DFT results

formula  symmetry  case  expt.  functional  remark  result
V4C3N  Pm-3m  lattice parameters set to Ti4C3N values  -  PBE  -  N(E) within ~0.2 eV of EF 0.714 states/eV per atom; maximum local spin moment 0.000 Bohr magnetons
Pb2HgSe3  Immm  -  -  LDA  doubtful: it includes the strain energy of another functional's geometry  ΔEf -0.32 eV/atom
Zn2SSe  P-4m2  -  -  SevenNet-l3i5 (machine-learned potential)  -  ΔEf -0.76 eV/atom
L12 Pt3Fe  Pm-3m  -  ordered moment = 3.3 μB (Cu3Au type, for Fe, 0 K, saturation moment)  r2SCAN  not the ground state  N(E) within ~0.2 eV of EF 0.703 states/eV per atom; mean carrier speed at the Fermi energy 4.299 10⁵ m/s; spin polarization ratio near the Fermi energy -22.58 %; maximum local spin moment 3.478 Bohr magnetons
BaMgBiCl  P4/nmm  -  -  PBEsol  -  unit cell dimension a 5.654 Å; cell parameter along the c axis 8.862 Å; density 4.761 g/cm³; avg. NN distance rNN 2.733 Å; minimum first-shell distance around Ba 3.062 Å; first-shell Ba bond distance (max.) 3.640 Å
CdAsTe3  C2/m  -1% equibiaxial strain in (001)  -  PBE+D3(BJ)  doubtful  N(E) within ~0.2 eV of EF 0.204 states/eV per atom
TiSiO4  P2  -1.5% axial strain in the [001] direction  -  rigid-ion Morse (force field)  -  E_strained − E_unstrained 0.695 meV/atom; uniaxial stress (tension positive) -0.904 GPa
W2PtS6  P3m1  -  -  r2SCAN  -  N(E) within ~0.2 eV of EF 0.315 states/eV per atom
W3Ta3PtAg  Pmmm  -2.25% biaxial strain in the (001) plane, other dimensions held  -  EAM (force field)  doubtful: it relaxed to a cell whose proportions differ from the given one's by over 8%  E_strained − E_unstrained 27.39 meV/atom; mean in-plane stress (negative in compression) -11.96 GPa
In2Te5  I4/m  -  -  PBEsol  -  min. optical phonon freq. at Γ (imag. as negative) 39.26 cm^-1
antifluorite Na2Se  -  +1% axial strain in the [001] direction  -  PBE  -  calculated direct gap Eg,dir 2.002 eV
Ga2Te5  I4/m  -  Ga2Te5 (I4/m): smallest direct gap = 1.36 eV (film, optical absorption corrected for scattering)  HSE06  -  calculated band gap 1.33 eV
PbSn4Se5  I4/mmm  +1.6% biaxial strain in the (001) plane  -  PBEsol  -  out-of-plane strain normal to (001) -0.256 %
WHfTe4  P3m1  -  -  r2SCAN  -  N(E) within ~0.2 eV of EF 0.304 states/eV per atom
GeC  P63/mmc  -  -  rev-vdW-DF2  -  V/N 10.7 Å³ per atom
spinel HgCr2S4  -  -  -  PBE  doubtful  N(E) within ~0.4 eV of EF 0.055 states/eV per atom; spin polarization ratio near the Fermi energy 48.00 %
SnMgO2  -  sheet, -3% uniaxial strain along the shortest lattice vector  -  optB88-vdW  doubtful  ionization potential (IP) 3.85 eV
Sr2RuNbO6  P4/mmm  -  -  SevenNet-0 (machine-learned potential)  without LO-TO splitting  top zone-centre optical mode 646 cm^-1
TiTaNbCo9  P4mm  -  -  SCAN  -  V/N 11.4 Å³ per atom
NbP  I4_1md  -  highest zone-centre phonon = 391 cm⁻¹ (single crystal, Raman at room temperature)  PBEsol  without LO-TO splitting  top zone-centre optical mode 392 cm^-1
TlBiSeTe  R3m  -1% equibiaxial strain in (0001)  -  PBEsol  -  V/N 31.0 Å³ per atom
L21 Co2MnSb  -  -  -  r2SCAN  doubtful  N(E) within ~0.2 eV of EF 0.195 states/eV per atom; spin polarization ratio near the Fermi energy 99.80 %
LiC  P6_3/mmc  -  LiC (Immm): volume = 11.99 Å³/atom (diffraction)  PBEsol  doubtful  V/N 11.0 Å³ per atom
LaScAl2O6  R32  -  -  SevenNet-0 (machine-learned potential)  without LO-TO splitting  top zone-centre optical mode 750 cm^-1
MoReS3Se  -  sheet, +0.75% uniaxial strain along a shortest lattice vector  -  LDA  -  N(E) within ~0.2 eV of EF 0.485 states/eV per atom
LaIr3  R-3m  +1.6% equibiaxial strain in (0001)  -  PBEsol  -  V/N 18.5 Å³ per atom
CoB  Pnma  -  a = 5.243, b = 3.037, c = 3.948 Å (diffraction, on the paper's own axes), density = 7.25 g/cm³ (291 K)  PBE  -  unit cell dimension a 5.176 Å; unit-cell edge length b 3.064 Å; cell parameter along the c axis 3.923 Å; density 7.446 g/cm³; avg. NN distance rNN 1.964 Å; minimum first-shell distance around Co 2.085 Å
YLuO3  R32  +2% equibiaxial strain in (11-20)  -  HSE06@PBE  -  calculated band gap 6.04 eV
CdCu2O3  I-4m2  -  -  PET-OMat-S (machine-learned potential)  -  compression modulus 102 GPa
Co4Al3Fe  P4/mmm  P4/mmm order with 50% unlike pairs  -  EAM (force field)  -  V/N 12.6 Å³ per atom
SbVSe4  -  sheet, on the lattice of SbNbSe4  -  PBE+rVV10L  -  vacuum work function 5.56 eV
SiGe  Pmma  biaxially strained by +2.4% in the (100) plane, cell otherwise fixed  Si0.5Ge0.5 (diamond-type random alloy, Fd-3m): highest zone-centre phonon = 490 cm⁻¹ (film, 300 K, Raman scattering)  GFN1-xTB (tight binding)  without LO-TO splitting  top zone-centre optical mode 399 cm^-1